Simulation summary

Within r2SCAN+rVV10, the (0 1 0) face of monoclinic SrPd2Bi2 (P21/m) is found to have a surface energy γ of 0.80 J/m2.
Within r2SCAN+rVV10, triclinic In17RuSe27 (P1) (remark: the magnetic order is undecided) is found to have a net spin moment of 0.00 μB per atom.
Within r2SCAN+rVV10, the (001) surface of (XeF2)8(PF5)(IF5)7 (I4) is found to have a surface energy γ of 0.15 J/m2.
Within r2SCAN, BaTiTeO6 (P-31c) is found to have a density of 4.98 g/cm3, a formation energy ΔEcp relative to the most competing phases of -45 meV per atom and an atomization energy per atom of 5.35 eV per atom.
NaCl-type ScBi (spin-unpolarized) was studied in r2SCAN, where its cell volume per atom equals 27.1 Å³/atom.
Within r2SCAN, the (1 1 0) face of tetragonal Mg2RhIn5 (P4/mmm) (remark: on (110), with the saddle 0.35 eV below the gas) is found to have a H2O dissociation barrier starting from the gas-phase molecule at the r2SCAN level of 0.00 eV.
rhombohedral ZnSn(BO3)2 (R-3) was studied in HSE06, where its calculated minimum direct band gap equals 5.63 eV.
Within r2SCAN, LSO (Lu2SiO5) is found to have a formation energy from the elements of -3.62 eV per atom.
The (1 1 0) face of tetragonal Rh2TaGa (I4/mmm) was studied in r2SCAN, where its work function φ equals 4.32 eV.
Within DD-RSH-CAM with spin-orbit coupling, orthorhombic SrIn2S4 (Imma) is found to have a calculated band gap of 1.40 eV.
hexagonal K5AuAs2 (P63/mmc) was studied in r2SCAN+rVV10, where its formation energy from the elements equals -0.56 eV per atom.
orthorhombic Sc2HfSe4 (Cmmm) was studied in PBEsol, where its formation energy from the elements equals -1.60 eV per atom.
Within r2SCAN, orthorhombic PrFe2GeC (Cmcm) (remark: 4f moments left out) is found to have a maximum local magnetic moment of 2.25 μ_B, a μ_0M_s of 0.00 T, an absolute DOS spin polarization at EF of 0.00 % and a min(E_non-FM) − EFM of -172 meV per magnetic atom.
monoclinic In31AsSe32S16 (Cm) was studied in HSEsol, where its net spin moment equals 0.00 μB per atom.
Within r2SCAN+rVV10, the (0 1 0) face of monoclinic Li2BeSiO4 (Pc) is found to have a semi-local DFT electron affinity (EA) of 0.19 eV and a VBM depth below vacuum (semi-local functional) of 7.08 eV.
Within an optimally tuned hybrid with spin-orbit coupling, CaTa4O11 (P6322) is found to have a calculated band gap of 5.55 eV. When it is measured, the band gap is 4.4 eV (powder).
orthorhombic RhAs (Pnma) was studied in PBEsol, where its net spin moment equals 0.00 μB per atom.
monoclinic Cu4FeGe2S7 (C2) was studied in r2SCAN, where its maximum local magnetic moment equals 3.20 μ_B, its μ_0M_s equals 0.00 T and its min(E_non-FM) − EFM equals -6 meV per magnetic atom.
Within r2SCAN, orthorhombic Sc6CoNi2 (Immm) is found to have a cell volume per atom of 18.7 Å³/atom.
Mg5Ta3N8 (C2/m) was studied in r2SCAN, where its shear modulus μ equals 157 GPa and its elastic modulus equals 377 GPa.
hexagonal LiMn6Ge6 (P6/mmm) was studied in r2SCAN, where its incompressibility equals 125 GPa.
Within HSE06, Ga3GeCN3 (Pm) is found to have a formation energy from the elements of -0.29 eV per atom.
The (2 1 0) face of pyrite-type CdS2 was studied in r2SCAN, where its surface energy γ equals 0.46 J/m2.
D019 Ti3In was studied in r2SCAN+rVV10, where its shear modulus μ equals 51 GPa and its elastic modulus equals 133 GPa.